Computed values

| crystal | symmetry | case | theory | average volume per atom [Å3/atom] | lab value |
|---|---|---|---|---|---|
| tetragonal Al5NiMn4 | #123 | - | DFT (r2SCAN) | 13 | - |
| tetragonal AlFe2Ti | #123 | biaxially strained by -0.75% in the (100) plane | EAM (force field) | 14 | - |
| tetragonal Ga2Se2Te | #109 | biaxially strained by -1.5% in the (001) plane | DFT (LDA) | 27 | unstrained Ga2Se2Te (I41md): volume 28.26 Å³/atom (diffraction) |
| monoclinic C6H3F3 | #15 | under an applied pressure of 3 GPa | HSE06+D3 | 9 | C6H3F3 (C2/c) at ambient pressure: volume 11.65 Å³/atom (233 K, diffraction) |